Simulation summary

When wurtzite LiF is calculated with LDA (VWN), the calculated band gap is 7.44 eV. Experiment gives LiF (Fm-3m) a band gap of 14.2 eV.